Task: estimate the HSE06 result for Hg3ZnSe4 [Amm2] (at 2 GPa).
Answer: V/N 26.8 Å³/atom

Q: What does MS2 give for C15 ZrCo2 [Fd-3m] (-0.8% uniaxial strain along [001])?
A: The V/N is 13.1 Å³/atom.
As measured, unstrained ZrCo2 (Fd-3m) has a volume of 13.89 Å³/atom (diffraction).